Simulation summary

Within HSE, GaAl<sub>2</sub>PAs<sub>2</sub> (P3m1, No. 156) is found to have a V/N of 22 Å³/atom.
Ti<sub>2</sub>GeN (P6<sub>3</sub>/mmc, No. 194) was studied in MS-PBEl, where its V/N equals 13 Å³/atom.
Within GGA-PBEsol, NbMoCu (P4/nmm, No. 129) is found to have a V/N of 15 Å³/atom.
Mn<sub>2</sub>InB<sub>2</sub> (Cmmm, No. 65) was studied in HISS, where its V/N equals 10 Å³/atom.
K2HgSnSe4 (I-42m) was studied in SG4, where its V/N equals 28 Å³/atom. In experiments on it, the volume is 28.27 Å³/atom (diffraction).
arsenopyrite (iron arsenic sulfide) (external pressure of 3 GPa) was studied in r²SCAN, where its V/N equals 14 Å³/atom. In experiments on FeAsS (P21/c) at ambient pressure, the volume is 14.62 Å³/atom (diffraction).
Within PBEsol+D3(BJ), Cd<sub>2</sub>ZnSSe<sub>2</sub> (P3m1, No. 156) is found to have a V/N of 25 Å³/atom.
Within r²SCAN, MgRuIrSn (Imm2, No. 44) is found to have a V/N of 16 Å³/atom.
Sr<sub>2</sub>AgAuCu<sub>2</sub>Si<sub>4</sub> (C222, No. 21) was studied in r²SCAN, where its V/N equals 19 Å³/atom.
Within PET-OMat-S (machine-learned potential), Hg<sub>3</sub>S<sub>2</sub>Se (R3m, No. 160) is found to have a V/N of 28 Å³/atom.
Zn₆SSeTe₄ (P3m1) was studied in PET-MAD-S 1.6 (machine-learned potential), where its V/N equals 26 Å³/atom.
cristobalite-type AlPO4 (I-4) (-3% biaxial strain in the (001) plane) was studied in DFT-LDA, where its V/N equals 15 Å³/atom. In experiments on unstrained AlPO4 (P3121), the volume is 12.89 Å³/atom (diffraction).
Within rev-vdW-DF2, RbKAgAs (P2<sub>1</sub>/m, No. 11) is found to have a V/N of 31 Å³/atom.
SiGe<sub>3</sub>C<sub>4</sub> (P-43m, No. 215) was studied in PET-OMAD-S (machine-learned potential), where its V/N equals 11 Å³/atom.
Within PET-OMat-S (machine-learned potential), Fe<sub>4</sub>Al<sub>3</sub>Si (P4/mmm, No. 123) is found to have a V/N of 11 Å³/atom.
Within vdW-DF2, MgSc<sub>2</sub>Zn (P4mm, No. 99) is found to have a V/N of 22 Å³/atom.
Within HSE, In2GeBi2 (C2/m) is found to have a V/N of 28 Å³/atom.
Within GGA-PBEsol, GeTiN2O (I4mm) is found to have a V/N of 14 Å³/atom.
Within GGA-PBEsol, CrAg8 (I4/mmm) is found to have a V/N of 17 Å³/atom.
Within HSE, RuCo<sub>3</sub> (R-3m, No. 166) is found to have a V/N of 12 Å³/atom.
WPtCd (P4/nmm, No. 129) was studied in HISS, where its V/N equals 17 Å³/atom.
Within r²SCAN, ScInS<sub>2</sub> (R3m, No. 160) (-1.2% equibiaxial strain in (0001)) is found to have a V/N of 22 Å³/atom.
Within r²SCAN+D3(BJ), HfSn<sub>2</sub>S<sub>4</sub>Se<sub>2</sub> (Cm, No. 8) (-2.4% equibiaxial strain in (001)) is found to have a V/N of 23 Å³/atom.
Within SevenNet-l3i5 (machine-learned potential), Sn2Bi2S5 (Cm) is found to have a V/N of 28 Å³/atom.
In<sub>2</sub>PSb (Pmc2<sub>1</sub>, No. 26) was studied in PET-OMat-S (machine-learned potential), where its V/N equals 31 Å³/atom.
Al2Ga2N2AsSb (Pmm2) was studied in HSE, where its V/N equals 18 Å³/atom.
Within SevenNet-0 (machine-learned potential), γ''-NbNi3 (I4/mmm) is found to have a V/N of 12 Å³/atom. Measurements on NbNi3 (I4/mmm) find a volume of 12.14 Å³/atom (diffraction).
Within GGA-PBEsol, Hf2AlN (C2/m) is found to have a V/N of 15 Å³/atom.
Within rVV10, GeBi<sub>2</sub>S<sub>2</sub>Te<sub>2</sub> (R3m, No. 160) is found to have a V/N of 30 Å³/atom.
Within PET-OMAD-S (machine-learned potential), CuAuSn (I4/mmm) (+0.5% biaxial strain in the (001) plane) is found to have a V/N of 18 Å³/atom.
Within GGA-PBEsol, In<sub>3</sub>Ga<sub>2</sub>P<sub>3</sub>As<sub>2</sub> (R3m, No. 160) is found to have a V/N of 24 Å³/atom.
Within MS-B86bl, H-phase Ti<sub>2</sub>AlN (-1% equibiaxial strain in (0001)) is found to have a V/N of 13 Å³/atom.